Calculated properties

O5SnW in I4mm, #107, pressurized to 15 GPa by DFT (PBEsol) → lattice constant a 5.271 angstrom, c-axis lattice parameter 8.085 angstrom, calculated density 5.657 g/cm³, mean NN distance 1.818 angstrom, minimum first-shell distance around Sn 1.927 angstrom, distance from tin to the furthest atom in its first coordination sphere 1.942 angstrom
GeO2 in C2221, #20 by PET-OMAD-S (machine-learned potential) → average volume per atom 16.3 Å³ per atom; vs experimental value: GeO2 (P42/mnm): volume 9.21 Å³/atom (diffraction)
AlGaO3 in Cm, #8, +1.5% isotropic strain within the (100) plane by WC (remark: doubtful) → mh* (harmonic average over directions) 3.352 m_0
PbZrO3 in Amm2, +2% biaxial strain in the (001) plane, other dimensions held by HSE06@PBE → calculated energy gap 3.69 eV
NbP in I41md, +3% biaxial strain in the (110) plane by DFT (PBE) → strain along the (110) plane normal -1.215 %
geikielite (MgTiO3) in R-3, at 9 GPa by DFT (PBEsol) → average volume per atom 9.7 Å³ per atom; vs experimental value: MgTiO3 (R-3) at ambient pressure: volume 10.25 Å³/atom (diffraction)
SbSe4V, freestanding sheet by DFT (PBEsol) → work function 5.25 eV
Ge2Sb2Se5 in Cm, #8 by r2SCAN meta-GGA (remark: doubtful: the gap is so narrow that the bands may be crossed or inverted) → calculated Eg (direct) 0.306 eV
AuBr2CuO4, freestanding sheet by DFT (PBEsol) (remark: doubtful) → mh* (harmonic average over directions) 0.988 m_0
CuAu-ordered In0.5Ga0.5P by DFT (PBEsol) → softest optical mode frequency at q = 0 (negative if unstable) 79.11 1/cm
ordered Cd0.25Zn0.75S0.625Se0.375 in P3m1, #156, +1.5% biaxial strain parallel to (11-20), zero out-of-plane strain by DFT (PBE) → effective mass of electrons 0.12 m_0
As3Sc2Y in P4/mmm, #123 by PET-MAD-S 1.6 (machine-learned potential) → average volume per atom 22.1 Å³ per atom
perovskite KZnF3 in Pm-3m, +1% uniaxial strain along [001] by rSCAN (remark: doubtful) → mh* (harmonic average over directions) 1.135 m_0
HfTiO4 in C2/m, +3% biaxial strain in the (010) plane by DFT (PBE) → strain along the (010) plane normal -2.611 %
Ge2NiPd in Pmc21, #26 by DFT-LDA (remark: doubtful: it includes the strain energy of another functional's geometry) → E_form -0.42 eV atom⁻¹
HfZrV4N6 in C2/m by PET-OMat-S (machine-learned potential) → E_form -1.24 eV atom⁻¹
B2 TiRu in Pm-3m, +1.2% uniaxial strain along [110] by r2SCAN meta-GGA → DOS near EF (about ±0.2 eV) 0.223 states/eV per atom, mean carrier speed at the Fermi energy 7.412 10⁵ m/s, strain energy 1.576 meV atom⁻¹, uniaxial tensile stress (negative in compression) 3.179 GPa
AuZn2Ga2 in Ccc2, -1.5% biaxial strain in the (010) plane by MACE-MPA-0 (machine-learned potential) (remark: doubtful: it relaxed to a cell whose proportions differ from the given one's by over 8%) → strain energy 1.930 meV atom⁻¹, direction-averaged in-plane stress σip (positive for tension) -1.158 GPa
LuScSi2O7 in C2, +3.6% shear strain between [010] and [001] by WC → effective mass of electrons 2.07 m_0
Sc4AlN5 in C2/m by SevenNet-l3i5+D3(BJ) (machine-learned potential) → bulk modulus B 213 GPa
CoNiCu2 in Pmmm by DFT-LDA → magnetization M 0.49 μB/atom
MgO3Si in Cm, #8, +1.5% isotropic strain within the (100) plane by DFT (PBEsol) → lattice constant a 11.89 angstrom, b 2.855 angstrom, c-axis lattice parameter 6.077 angstrom, calculated density 3.365 g/cm³, mean NN distance 1.750 angstrom, minimum first-shell distance around Mg 1.823 angstrom; vs experimental value: unstrained MgO3Si (enstatite, Pbca): density 3190 kg/m³
Z-phase CrNNb, -1.2% isotropic strain within the (001) plane by DFT (PBE) → lattice constant a 2.986 angstrom, c-axis lattice parameter 7.416 angstrom, calculated density 7.980 g/cm³, mean NN distance 2.074 angstrom, minimum first-shell distance around Nb 2.131 angstrom, distance from niobium to the furthest atom in its first coordination sphere 2.339 angstrom; vs experimental value: unstrained CrNNb (P4/nmm): a = 3.029, c = 7.36 Å (powder X-ray diffraction)
bcc Ti by DFT (PBE) → DOS near EF (about ±0.2 eV) 2.300 states/eV per atom, mean carrier speed at the Fermi energy 2.976 10⁵ m/s